{"compound": "lithium peroxide (LiO)", "space_group": "P-6m2, No. 187", "method": "AFQMC", "cohesive energy [eV/atom]": 3.740}
{"compound": "TiNiZnIn", "space_group": "F-43m, No. 216", "method": "optB88-vdW", "density of states within about 0.2 eV of the Fermi level [states/eV per atom]": 0.550, "mean Fermi velocity [10⁵ m/s]": 3.703}
{"compound": "Cs2AuAlH6", "space_group": "Cm, No. 8", "system": "fixed Cs2AuGaH6 cell", "method": "rev-vdW-DF2", "calculated band gap [eV]": 3.61}
{"compound": "NiAs-type aluminum arsenide", "method": "PBEsol", "lowest optical phonon at the zone centre (negative if imaginary) [cm⁻¹]": 156.5}
{"compound": "MgP4", "space_group": "P21/c", "method": "PET-MAD-S 1.6 (machine-learned potential)", "volume [Å³ per atom]": 19.8, "expt.": "volume = 19.46 Å³/atom (diffraction)"}
{"compound": "SrMgZnGa2", "space_group": "I-4m2, No. 119", "system": "pressurized to 2 GPa", "method": "WC", "volume [Å³ per atom]": 20.9}
{"compound": "Ti3Sn", "space_group": "Pm-3n, No. 223", "method": "HSE06", "lowest optical phonon at the zone centre (negative if imaginary) [cm⁻¹]": 79.86}
{"compound": "strontium dialuminate (SrAl4O7)", "space_group": "C2/c, No. 15", "system": "ε_biax = +1% in the (001) plane", "method": "r2SCAN+D3(BJ)", "calculated band gap [eV]": 4.36, "expt.": "SrAl4O7 (C2/c): optical gap = 5.11 eV (powder, doped with 15% Dy3+, combustion synthesis, UV absorption)"}
{"compound": "BaSrZnSb2", "space_group": "Cmc21, No. 36", "method": "PET-OMat-S (machine-learned potential)", "remark": "without LO-TO splitting", "top optical phonon [cm⁻¹]": 147}
{"compound": "Sc2SeP", "space_group": "R-3m, No. 166", "method": "r2SCAN", "volume [Å³ per atom]": 19.6}
{"compound": "strontium thioaluminate (SrAl2S4)", "space_group": "I422, No. 97", "system": "under biaxial strain of +1.6% in the (110) plane, other dimensions fixed", "method": "DSH", "calculated smallest direct gap [eV]": 5.841}
{"compound": "ZnTe", "space_group": "P6422", "system": "-2.4% uniaxial strain along [1-100]", "method": "PET-MAD-S 1.6 (machine-learned potential)", "energy relative to the unstrained cell [meV/atom]": 3.680, "uniaxial stress, positive in tension [GPa]": -1.842}
{"compound": "Cs2TlInTe2", "space_group": "Pm", "method": "PET-OMat-S (machine-learned potential)", "volume [Å³ per atom]": 47.8}
{"compound": "Ta2WZrC4", "space_group": "Cmmm, No. 65", "system": "fixed Ta2WTiC4 cell", "method": "PBEsol", "calculated band gap [eV]": 0.00}
{"compound": "ZnHfO3", "space_group": "R3c, No. 161", "system": "-0.75% uniaxial deformation along [1-100]", "method": "r2SCAN", "remark": "without LO-TO splitting", "top optical phonon [cm⁻¹]": 761}
{"compound": "BSeCl", "space_group": "Amm2, No. 38", "system": "+1% uniaxial deformation along [010]", "method": "HISS", "calculated smallest direct gap [eV]": 3.356}
{"compound": "Zn3PI3", "space_group": "Pm, No. 6", "system": "-2.4% uniaxial deformation along [100]", "method": "PET-OMat-S (machine-learned potential)", "volume [Å³ per atom]": 30.7}
{"compound": "RbKH2Cl4", "space_group": "I422, No. 97", "method": "AFQMC", "cohesive energy [eV/atom]": 2.913}
{"compound": "ordered In0.25Ga0.75Sb", "space_group": "R3m, No. 160", "method": "LDA", "bulk modulus [GPa]": 52}
{"compound": "NiFeS2", "space_group": "P-4m2, No. 115", "method": "rVV10", "net moment [μB per atom]": 0.00}
{"compound": "CaLa2Ga3", "space_group": "P4/mmm, No. 123", "system": "+1.2% uniaxial deformation along [001]", "method": "HSE06", "volume [Å³ per atom]": 26.3}
{"compound": "In3Al2P3Sb2", "space_group": "R3m, No. 160", "system": "fixed In3Al2P3As2 cell", "method": "r2SCAN0", "calculated smallest direct gap [eV]": 1.343}
{"compound": "ScZrNi4Ga2", "space_group": "P-6m2, No. 187", "method": "MACE-MPA-0 (machine-learned potential)", "volume [Å³ per atom]": 14.7}
{"compound": "In2Ga3AsSb4", "space_group": "R3m", "method": "r2SCAN", "volume [Å³ per atom]": 30.0}